At the GGA-PBEsol level, BiInGa2O6 [P-3m1] shows an atomic volume of 12.5 Å3/atom. According to MACE-MPA-0 (machine-learned potential), hexagonal CoAg [P-6m2, no. 187] (uniaxial [11-20] strain of -3%) has an atomic volume of 14.6 Å3/atom. Experimentally, CsVMo2O8 (P-3m1) has a volume of 18.45 Å³/atom (diffraction). At the SCAN level, trigonal CsVMo2O8 [P-3m1, no. 164] shows an atomic volume of 18.6 Å3/atom. According to GGA-PBE, monoclinic NbTi3O8 [C2/m, no. 12] has an atomic volume of 11.0 Å3/atom.